First-principles data

r²SCAN+U gives K2Ba2FeNb3O12 (R3m) a cell volume per atom of 13 Å^3/atom. DFT (r2SCAN) predicts that the (101) surface of TiAl4 (I4/m) has a workfunction of 4.4 eV. DFT (r2SCAN) predicts that Li2BeNb4O8 (R-3m) has an enthalpy of formation of -2.6 eV/atom. r²SCAN+U predicts that Fe12O13 (P-1) has an enthalpy of formation of -1.5 eV/atom. G0W0@r²SCAN gives Sn4SbTe7 (P-3m1) a Fermi-level band narrowing in r2SCAN-based single-shot GW of -1 %, an occupied band width W_occ (G0W0 starting from r²SCAN) of 7.94 eV and a G0W0 quasiparticle weight at the Fermi level (r2SCAN starting point) of 0.73. DFT (r2SCAN) gives ScW2B4 (Immm) a B0 of 293 GPa. DFT (r2SCAN) gives HfGe (Pnma) a frequency increase Δω of the highest Raman mode on a linear contraction of 1% of 13.7 cm-1. r²SCAN+rVV10 gives the (110) surface of Ag2ZnSiTe4 (I-4) a surface energy of 0.6 J/m2. hybrid DFT (HSE06) gives PaCoGe (P6_3mc) a calculated bandgap of 0.3 eV. DFT (r2SCAN) predicts that the (301) surface of Cs2Sn2S3 (I213) has a surface energy of 0.2 J/m2. r²SCAN+rVV10 gives Mn6Sb2S9 (P-31m) an enthalpy of formation of -0.8 eV/atom. DFT (r2SCAN) gives the (100) surface of TiRuO4 (Cmmm) a workfunction of 5.7 eV. DFT (r2SCAN) predicts that SmYbHf2Si8C3N11 (P1) has a cell volume per atom of 11 Å^3/atom. r²SCAN+rVV10 gives Mg2ScS3 (P6_3/mmc) a cell volume per atom of 18 Å^3/atom. DFT (r2SCAN) predicts that SnSb4As3 (Pm) has a B0 of 34 GPa. r²SCAN+U gives VO(SO4) (P4) a maximum local moment m_max of 0.73 μ_B, a volume magnetization μ0M of 0.15 T and a FM stabilisation energy against the most favourable competing order of 1 meV per magnetic atom. hybrid DFT (HSE06) gives CoAlO3 (R3c) a calculated bandgap of 3.9 eV. phonons alone in r²SCAN, at 300 K gives LiTi6C5O2 (R-3m) (spin-orbit: if heavy) a phonon contribution to the electrical resistivity at 300 K of 32.48 μΩ·cm and an electronic mean free path ℓ at T = 300 K from r²SCAN, with any spin–orbit coupling correction included of 10.0 nm. r²SCAN+rVV10, from the Fermi surface gives MgCdIn2 (P4/mmm) a mean free-carrier plasma frequency ωpl of 9.49 eV. hybrid DFT (HSE06) gives CsTaO3 (C2/m) a HSE06 BTE lattice thermal conductivity κL in the best-conducting direction at 300 K of 1.53 W/(m K). r²SCAN+rVV10 predicts that MgHgSn (F-43m) has a magnetization M of 0.0 Bohr magnetons per atom. DFT (r2SCAN) gives Al5CN4 (R3m) an enthalpy of formation of -1.2 eV/atom. r²SCAN+rVV10 gives PtSnSe (Pca2_1) an enthalpy of formation of -0.7 eV/atom. DFT (r2SCAN) predicts that Co2B (I4/mcm) has a magnetization M of 0.9 Bohr magnetons per atom. Experimentally, it has a saturation moment per atom of 0.5222 μB (single crystal, easy-axis spontaneous magnetization from Arrott-Belov plots).